Crystal & Space group & System & Functional & Remark & Result & lab value \\
\hline
ordered Sc$_{0.25}$In$_{0.25}$Al$_{0.5}$N & P3m1, no. 156 & - & DFT (r2SCAN) & - & lowest optical phonon at the zone centre (negative if imaginary) 77.15 cm⁻¹; mean electronic relative permittivity 5.428; long-wavelength refractive index (mean over directions) 2.330 & - \\
In2SbBr & - & sheet & RPBE & doubtful & hole mass (harmonic mean over directions) 1.090 m_e & - \\
Al2AsSb & P3m1 & - & PBE+D3(BJ) & - & electron effective mass 0.20 electron masses & - \\
MnO$_{2}$ & Fd$\bar{3}$m, no. 227 & - & DFT-PBE & - & lattice constant a 8.137 Å; density 4.288 g/cm³; mean distance to the nearest neighbour 1.921 Å; shortest distance from Mn to another atom 1.921 Å & a = 8.029 Å (spinel (λ)); MnO2 (pyrolusite (beta, rutile type), P42/mnm): density 5 g/cm³ (approximate value) \\
Ga$_{3}$PAs$_{2}$ & P3m1, no. 156 & using the Al$_{3}$PAs$_{2}$ cell parameters & DFT-PBE & - & mean distance to the nearest neighbour 2.429 Å; mean distance from the Ga site to its 4 nearest neighbours 2.449 Å & - \\
LaCeBr6 & P-6 & -1.5% uniaxial strain along [0001] & DFT-PBE & - & magnetic moment 0.1 μB per atom & - \\
MgCd2Zn5Se8 & P3m1 & - & SevenNet-0 (machine-learned potential) & - & formation energy -0.7 eV per atom & - \\
Ba$_{2}$LaNbO$_{6}$ & C2/m, no. 12 & -2.4% (010) biaxial strain & DFT (r2SCAN) & - & volume 16 Å³ per atom & unstrained Ba2LaNbO6 (C2/m): volume 15.61 Å³/atom (300 K, diffraction) \\
Cs6TiVO7 & Pc & - & PBE+U & - & formation energy -2.3 eV per atom & - \\
CdCuO$_{2}$ & P3m1, no. 156 & - & DFT-PBEsol & - & volume 13 Å³ per atom & - \\
CSiO4 & F-43m & - & PW91 & doubtful & hole mass (harmonic mean over directions) 1.457 m_e & - \\
Rb$_{2}$CuCoF$_{6}$ & C2/m, no. 12 & - & PBE+U & - & formation energy -2.5 eV per atom & - \\
ordered Ga$_{0.8}$Al$_{0.2}$P$_{0.2}$As$_{0.8}$ & R3m, no. 160 & +1% (0001) biaxial strain & optB88-vdW & - & calculated smallest direct gap 0.716 eV & - \\
coesite (SiO$_{2}$) & - & +0.75% (001) biaxial strain & DFT (r2SCAN) & - & volume 12 Å³ per atom & unstrained SiO2 (C2/c): volume 12.71 Å³/atom (diffraction) \\
Cs$_{2}$SiF$_{6}$ & Fm$\bar{3}$m, no. 225 & -2% strain applied along the [111] axis & DFT-PBEsol & - & volume 19 Å³ per atom & unstrained Cs2SiF6 (Fm-3m): volume 19.52 Å³/atom (diffraction) \\
Li$_{4}$TaBiNb$_{2}$O$_{12}$ & R3, no. 146 & +3% strain applied along the [0001] axis & DFT-PBEsol & doubtful & hole mass (harmonic mean over directions) 1.982 m_e & - \\
RuCuAl$_{4}$ & Cmmm, no. 65 & -0.5% (100) biaxial strain & DFT (r2SCAN) & - & volume 14 Å³ per atom & - \\
Ba2FeNbO6 & P4/mmm & P4/mmm order with 67% unlike pairs & DFT-PBEsol & - & volume 13 Å³ per atom & - \\
ordered PdNiSi$_{0.5}$Ge$_{1.5}$ & Pm, no. 6 & -2% (001) biaxial strain & SevenNet-0 (machine-learned potential) & - & energy relative to the unstrained cell 4.328 meV/atom; mean in-plane stress, positive in tension -2.340 GPa & - \\
Se & P3$_{1}$21, no. 152 & -3% (0001) biaxial strain & PBE+D3(BJ) & - & lowest optical phonon at the zone centre (negative if imaginary) 131.3 cm⁻¹ & - \\
Al2PAs & R3m & +2% biaxial strain in the (0001) plane, other dimensions held & DFT-PBEsol & - & static dielectric constant 11 & - \\
Sn3GeS4 & Cm & - & rev-vdW-DF2 & doubtful: the gap is so narrow that the bands may be inverted & hole mass (harmonic mean over directions) 0.433 m_e & - \\
Zr$_{3}$Nb$_{3}$SnSb & R3, no. 146 & shear strain of +2.25% between the [1$\bar{1}$00] and [0001] directions & DFT-PBEsol & - & mean distance to the nearest neighbour 2.758 Å; shortest distance from Sn to its first shell of neighbours 2.977 Å; longest distance from Sn to its first shell of neighbours 3.080 Å & - \\
AgNiCu$_{2}$ & P4mm, no. 99 & using the CoNiCu$_{2}$ cell parameters & DFT-PBE & - & mean Fermi velocity 6.019 10⁵ m/s & - \\
YScIn$_{2}$N$_{4}$ & P2/m, no. 10 & - & PET-OMat-S (machine-learned potential) & - & shear modulus (Hill average) 85.18 GPa; Young's modulus (Hill average) 217.2 GPa & - \\
Si$_{2}$CO$_{6}$ & C2, no. 5 & under an applied pressure of 5 GPa & DFT (LDA) & - & calculated smallest direct gap 6.631 eV & - \\
TiMoSi$_{4}$ & Cmme, no. 67 & - & DFT-PBE & - & density 5.085 g/cm³; mean distance to the nearest neighbour 2.631 Å; lattice constant a 4.552 Å; lattice constant b 8.039 Å; lattice constant c 9.145 Å; mean distance from the Ti site to its 10 nearest neighbours 2.658 Å & - \\
B$_{2}$NP & P3m1, no. 156 & - & PET-OMat-S (machine-learned potential) & - & volume 9 Å³ per atom & - \\
LiFePO4 & Pnma & -3% biaxial strain in the (001) plane, other dimensions held & DFT-PBEsol & not the ground state & magnetic moment 0.6 μB per atom & unstrained LiFePO4 (orthorhombic olivine, Pnma): saturation moment per atom 0.6286 μB (single crystal, in a saturating field, 5 K, pulsed-field magnetization) \\
MoNbS$_{4}$ & Cmmm, no. 65 & - & DFT (r2SCAN) & - & density 4.520 g/cm³; mean distance to the nearest neighbour 2.402 Å; lattice constant a 8.374 Å; lattice constant b 8.429 Å; lattice constant c 3.301 Å; mean distance from the Nb site to its 6 nearest neighbours 2.444 Å & - \\
AuCuFe2Bi2 & P-4m2 & - & MACE-MPA-0 (machine-learned potential) & doubtful: it relaxed to a cell whose proportions differ from the given one's by over 8% & volume 19 Å³ per atom & - \\
MnRuPtCo & P4mm & - & DFT-PBEsol & not the ground state & calculated band gap 0.0 eV & - \\